First-principles data

## ZrAg$_{2}$TeO$_{6}$ (R-3, no. 148)
HSE results
theoretical minimum direct band gap: 3.65 eV
ρ$_{calc}$: 7.18 g/cm3
formation energy with respect to competing phases: 10 meV atom⁻¹

## pyroxmangite (MnSiO3) (P-1)
r²SCAN+U results
formation energy per atom: -2.71 eV/atom
experiment: MnSiO3 (amorphous): formation enthalpy -307.2 kcal/mol, or -2.664 eV/atom (298 K, glassy)

## Pd$_{6}$CoFe (P4/mmm, no. 123)
r²SCAN results
maximum magnetic moment on an individual atom: 3.56 μB
spontaneous magnetization: 0.77 T
absolute spin polarisation at the Fermi level: 57 %
FM stabilisation energy against the most favourable competing order: 5 meV per magnetic atom

## BaNi2(AsO4)2 (R-3), (0001) surface
r²SCAN+U results
ionization energy: 5.19 eV

## Ag$_{2}$La$_{4}$O (I4/mmm, no. 139)
the RPA on the bulk modulus (on r²SCAN's orbitals) results
RPA bulk modulus: 66.9 GPa

## BaSiTeO$_{6}$ (P312, no. 149)
r²SCAN results
rigidity modulus: 56 GPa
modulus of elasticity in tension: 145 GPa

## Tl$_{4}$SI$_{2}$ (Pbam, no. 55)
r²SCAN+rVV10 results
compression modulus: 16 GPa

## V8Cr (I4/mmm)
r²SCAN results
formation energy per atom: 0.01 eV/atom

## HfMnAl (Amm2)
r²SCAN results
theoretical bandgap energy: 0.00 eV

## YGe$_{3}$ (Cmcm, no. 63)
r²SCAN results
mean atomic volume: 20.7 Å^3/atom

## Mo$_{2}$Ca$_{3}$O$_{7}$ (Cc, no. 9), double counting: fixed, bands: pbesol, kelvin: 600
PBEsol+DMFT at 600 K with a fixed double counting, paramagnetic results
band gap of the paramagnetic state from DMFT: 0.0 eV
maximum persistent local magnetic moment along one axis in the paramagnetic state (DMFT): 1.27 μB
largest DMFT instantaneous on-site magnetic moment (z component): 2.01 μB

## Ti$_{5}$GeSi$_{2}$ (I4/mcm, no. 140)
r²SCAN+DMFT at 600 K with a fixed double counting, paramagnetic results
band gap of the paramagnetic state from DMFT: 0.0 eV
m*/m$_{band}$ (DMFT): 1.22
Sommerfeld constant per formula unit calculated within DMFT: 22.5 mJ/(mol K²)
largest DMFT instantaneous on-site magnetic moment (z component): 1.62 μB
maximum persistent local magnetic moment along one axis in the paramagnetic state (DMFT): 0.20 μB

## InRu$_{3}$V$_{2}$ (P-3m1, no. 164), (10-12) slab
r²SCAN results
WF: 4.62 eV

## Sr3OTe2 (Pnma)
r²SCAN results
rigidity modulus: 23 GPa
modulus of elasticity in tension: 57 GPa

## Bi2Sn2Te2S3 (P-3m1)
r²SCAN+rVV10 results
formation energy per atom: -0.38 eV/atom

## wurtzite ZnTe
r²SCAN results
magnetic moment per atom: 0.00 μB/atom

## scheelite-type SrMoO4 (I41/a)
G0W0 from r²SCAN, before the exciton results
theoretical G0W0 band gap without excitonic effects: 6.22 eV

## Co$_{6}$Mn$_{5}$Si (Immm, no. 71)
r²SCAN results
ρ$_{calc}$: 8.06 g/cm3
formation energy with respect to competing phases: 49 meV atom⁻¹
atomisation energy per atom: 4.34 eV/atom
D(E$_{F}$): 0.49 per eV per atom

## Al$_{6}$PtCa (P4/mmm, no. 123)
the RPA on formation and cohesion (on r²SCAN's orbitals) results
RPA atomization energy per atom: 3.81 eV/atom
RPA-calculated E$_{form}$: -0.503 eV/atom

## CdBeGe$_{2}$As$_{4}$ (I-4, no. 82)
r²SCAN results
ion-clamped dielectric constant (r²SCAN): 13.08

## Ta$_{2}$LaNaO$_{7}$ (I-4m2, no. 119)
derived from the RPA on formation and cohesion (on r²SCAN's orbitals) results
E$_{form}$(RPA) normalised by the number of O atoms: -4.91 eV

## AlPdHf (Amm2, no. 38)
the learned potential PET-OMATPES (at r²SCAN's structures) results
formation energy calculated with a machine-learned force field (MLFF): -0.691 eV/atom
MLIP-predicted E(compound) − E(mixture of competing compositions): 51 meV atom⁻¹
pressure predicted by a machine-learning interatomic potential for the DFT-relaxed cell: -0.8 GPa

## Magnéli phase V5O9 (P-1)
HSE results
bulk modulus K at the HSE06 level: 193 GPa
modulus of rigidity from HSE06: 95.3 GPa
HSE06 Young's modulus: 246 GPa

## LaNiCl (R-3m)
r²SCAN+rVV10 results
mean atomic volume: 24.7 Å^3/atom

## Ni$_{5}$Co$_{2}$Li (Fmm2, no. 42)
r²SCAN results
rigidity modulus: 81 GPa
modulus of elasticity in tension: 211 GPa

## GaPtLi$_{2}$ (F-43m, no. 216), (110) slab
r²SCAN results
WF: 3.80 eV

## GaHg$_{2}$AgS$_{4}$ (I-42m, no. 121)
r²SCAN results
remark: the crystal is unstable
decomposition energy for release of solid S: 0.41 eV per S atom

## TeCl (C2/m, no. 12)
r²SCAN+rVV10 results
mean atomic volume: 29.4 Å^3/atom

## Re$_{2}$VO$_{9}$ (P4/ncc, no. 130)
r²SCAN+rVV10 results
mean atomic volume: 13.0 Å^3/atom
experiment: Re2VO9 (Cmc21): volume 15.43 Å³/atom (293 K, diffraction)

## Cd2Si2SbP3 (C2)
r²SCAN results
magnetic moment per atom: 0.00 μB/atom

## InCu$_{4}$Mn (P6$_{3}$mc, no. 186)
r²SCAN results
magnetic moment per atom: 0.71 μB/atom

## MgAl2GeN4 (Pmn21), (210) surface
r²SCAN results
surface energy per unit area: 2.15 J/m2